Simulation summary

In the lab, AgCl (Fm-3m) shows an ionisation energy of 6 eV (photoemission threshold).
Q: What does GGA-PBEsol give for a (001)-oriented surface of NaCl-type AgCl (16.3 Å film)?
A: The valence band maximum below the vacuum level is 5.36 eV.

Task: estimate the GGA-PBE result for a (111)-oriented surface of c-Si (12.6 Å film, hydrogen-capped).
Answer: valence band maximum below the vacuum level 4.78 eV

Task: estimate the HSE result for a (100)-oriented surface of AlVO4 (I-4m2, #119) (7.4 Å film).
Answer: valence band maximum below the vacuum level 9.07 eV

Task: estimate the HSE06@PBE result for an ultrathin sheet of ordered Sn0.5Ge0.5Se (Pmc2_1, #26) (2 layers) (remark: doubtful).
Answer: valence band maximum below the vacuum level 4.34 eV

Q: What does LDA give for an ultrathin sheet of ordered InBr0.5I0.5 (Amm2, #38) (2 layers) (remark: doubtful)?
A: The valence band maximum below the vacuum level is 4.44 eV.

Q: What does HSE give for a sheet of BiSbBr6?
A: The valence band maximum below the vacuum level is 7.47 eV.

Q: What does LDA give for an ultrathin sheet of ordered SnS0.5Se0.5 (Pmc2_1, #26) (1 layer)?
A: The valence band maximum below the vacuum level is 4.69 eV.

Q: What does GGA-PBE give for Ge substituting for B in a sheet of BSb (1 in 16)?
A: The valence band maximum below the vacuum level is 4.65 eV.

Q: What does GGA-PBEsol give for a (11-20)-oriented surface of Zn2PI (P3m1, #156) (8.1 Å film)?
A: The valence band maximum below the vacuum level is 5.40 eV.

Task: estimate the HSE06@PBE result for a (110)-oriented surface of pyrite-type ZnSe2 (6.7 Å film).
Answer: valence band maximum below the vacuum level 5.65 eV

Q: What does r2SCAN+D3(BJ)-ATM give for the (010) surface of Y2ScInN4 (C2/m) (5.0 Å film)?
A: The valence band maximum below the vacuum level is 3.34 eV.

Task: estimate the HSE06@PBE result for a (10-10)-oriented surface of InGa5As6 (P31m, #157) (18.2 Å film).
Answer: valence band maximum below the vacuum level 5.23 eV

Task: estimate the GGA-PBEsol result for a (11-20)-oriented surface of ordered InP0.5Sb0.5 (R3m, #160) (6.6 Å film).
Answer: valence band maximum below the vacuum level 4.87 eV

Experiment gives PbS (Fm-3m) an ionisation energy of 5 eV (photoemission threshold).
Q: What does LDA give for a (001)-oriented surface of rock-salt PbS (8.8 Å film)?
A: The valence band maximum below the vacuum level is 4.59 eV.

In experiments on the (10-10) surface of ZnO (P63mc), the ionisation energy is 7.82 eV ((10-10) face).
Task: estimate the PBE+U result for a (10-10)-oriented surface of wurtzite ZnO (P6_3mc, #186) (11.2 Å film).
Answer: valence band maximum below the vacuum level 6.18 eV

Q: What does GGA-PBEsol give for a (010)-oriented surface of OsSe2 (Pnnm, #58) (6.0 Å film)?
A: The valence band maximum below the vacuum level is 5.04 eV.

Task: estimate the rev-vdW-DF2 result for an ultrathin sheet of HfSSe (P2/m, #10) (3 layers).
Answer: valence band maximum below the vacuum level 5.91 eV

Task: estimate the r2SCAN+D4 result for an ultrathin sheet of skippenite (Bi2Se2Te) (R-3m, #166) (3 layers).
Answer: valence band maximum below the vacuum level 5.65 eV

In the lab, the (110) surface of GaP (F-43m) shows an ionisation energy of 5.95 eV ((110) face).
Task: estimate the HSE06@PBE result for a (110)-oriented surface of zinc-blende GaP (F-43m, #216) (9.6 Å film).
Answer: valence band maximum below the vacuum level 5.75 eV

Task: estimate the SCAN result for a (11-20)-oriented surface of CuPt-ordered In0.5Ga0.5As (6.2 Å film).
Answer: valence band maximum below the vacuum level 5.12 eV

Q: What does LDA give for a (100)-oriented surface of ordered Hg0.8Zn0.2Te (I-4m2, #119) (9.3 Å film)?
A: The valence band maximum below the vacuum level is 5.17 eV.

Q: What does GGA-PBEsol give for the (11-20) surface of ScInAl2N4 (P3m1) (8.3 Å film)?
A: The valence band maximum below the vacuum level is 4.82 eV.

Q: What does LDA give for the (0001) surface of A-type Y2O3 (P-3m1) (5.9 Å film)?
A: The valence band maximum below the vacuum level is 6.77 eV.

In experiments on CdS (P63mc), the ionisation energy is 7.26 eV (photoemission).
Task: estimate the HSE06@PBE result for a (11-20)-oriented surface of hexagonal CdS (6.3 Å film).
Answer: valence band maximum below the vacuum level 6.76 eV

Q: What does GGA-PBE give for a (100)-oriented surface of Ti3Pt3Ge2Si (I-4m2, #119) (8.4 Å film)?
A: The valence band maximum below the vacuum level is 4.26 eV.

Q: What does HSE06@PBE give for a sheet of AuAlSe2 (Pmn21) (1 layer) (remark: doubtful)?
A: The valence band maximum below the vacuum level is 5.62 eV.

Task: estimate the GGA-PBEsol result for a (001)-oriented surface of GaNbO4 (C2/m, #12) (12.6 Å film).
Answer: valence band maximum below the vacuum level 6.99 eV

Task: estimate the GGA-PBE result for a (001)-oriented surface of scheelite-type PbMoO4 (12.0 Å film).
Answer: valence band maximum below the vacuum level 6.96 eV

Measurements on SnS (Pnma) find an ionisation energy of 4.71 eV (single crystal, 300 K, XPS).
Q: What does GGA-PBE give for a (010)-oriented surface of SnS (Pnma, #62) (4.0 Å film)?
A: The valence band maximum below the vacuum level is 5.17 eV.

When Ge2SSe (alloy, Pnma) is measured, the ionisation energy is 5.6 eV (XPS).
Task: estimate the r²SCAN result for a sheet of Ge2SSe (Pmc21) (1 layer).
Answer: valence band maximum below the vacuum level 4.92 eV

Task: estimate the PBEsol+D3(BJ) result for an ultrathin sheet of ordered In0.5Ga0.5Se (P-3m1, #164) (2 layers).
Answer: valence band maximum below the vacuum level 5.72 eV

Task: estimate the GGA-PBE result for the (11-20) surface of Mg4S2SeTe (P3m1) (6.3 Å film).
Answer: valence band maximum below the vacuum level 5.81 eV